Computed values

When Cs substituting for Rb in RbTlBr3 (R-3) (1 in 6) is calculated with HSE06 hybrid DFT (remark: doubtful), the calculated widest gap near the Fermi level is 1.770 eV.
When a neutral Cl monovacancy (site 1 of 3) in monoclinic Cl3MoO (No. 5) (30-atom supercell) is calculated with HSE06 hybrid DFT (remark: doubtful: the cell may not be fully relaxed), the calculated widest gap near the Fermi level is 0.685 eV, the calculated gap between filled and empty levels is 0.262 eV and the largest spin moment on one atom is 0.872 μB.
When orthorhombic CaCoOS (No. 36) is calculated with Hartree-Fock, the calculated widest gap near the Fermi level is 11.77 eV and the calculated gap between filled and empty levels is 11.77 eV.
We ran r2SCAN meta-GGA on Ge substituting for O (4-fold site) in BaZrO3 (I4/mcm) (1 in 24) and found that its calculated widest gap near the Fermi level is 1.334 eV and its calculated gap between filled and empty levels is 0.903 eV. When undoped BaZrO3 (cubic perovskite, Pm-3m) is measured, the band gap is 5.3 eV.
We ran DFT-LDA on rhombohedral Mg3S2Se5Zn4 (No. 160) and found that its calculated widest gap near the Fermi level is 1.297 eV and its calculated gap between filled and empty levels is 1.297 eV.
When Sr-site Ag in monoclinic BaS4SrTi (No. 11) (1 of 4 replaced) is calculated with HSE06 hybrid DFT, the calculated widest gap near the Fermi level is 1.920 eV, the calculated gap between filled and empty levels is 0.947 eV, the net spin moment of the cell is 1 μB and the largest spin moment on one atom is 0.218 μB.
We ran r2SCAN+rVV10 on O substituting for N (next to 1 Al and 5 Sc) in YSc3Al2N6 (Cm) (8.33% O) and found that its calculated widest gap near the Fermi level is 1.039 eV and its calculated gap between filled and empty levels is 0.000 eV.
When a neutral S vacancy (site 2 of 2) in Zn4S3Te (P-4m2) (32-atom cell) is calculated with DD-r2SCANH, the calculated widest gap near the Fermi level is 2.655 eV and the calculated gap between filled and empty levels is 2.655 eV.
We ran HSE06 hybrid DFT on Ca substituting for Ti in ramsdellite TiO2 (Pnma) (12.5% Ca) (remark: doubtful) and found that its calculated widest gap near the Fermi level is 2.129 eV. Experimentally, undoped TiO2 (anatase, I41/amd) has a band gap of 3.2 eV.
We ran HSE06 hybrid DFT on vanadium-site Ge in orthorhombic O8V2Zn3 (No. 64) (1 of 4 replaced) and found that its calculated widest gap near the Fermi level is 3.787 eV, its calculated gap between filled and empty levels is 0.000 eV, its net spin moment of the cell is 1 μB and its largest spin moment on one atom is 0.152 μB. Experiment gives undoped O8V2Zn3 (Cmce) a band gap of 2.96 eV (powder, UV-vis absorption edge with integrating sphere).
We ran DD-r2SCANH on S-site Cl (site 2 of 2) in orthorhombic SSe (No. 19) (1 of 16 replaced) and found that its calculated widest gap near the Fermi level is 1.712 eV, its calculated gap between filled and empty levels is 1.712 eV, its net spin moment of the cell is 1 μB and its largest spin moment on one atom is 0.356 μB.
We ran HSE06 hybrid DFT on InAl3N4 (Cmmm) and found that its calculated widest gap near the Fermi level is 4.393 eV and its calculated gap between filled and empty levels is 4.393 eV.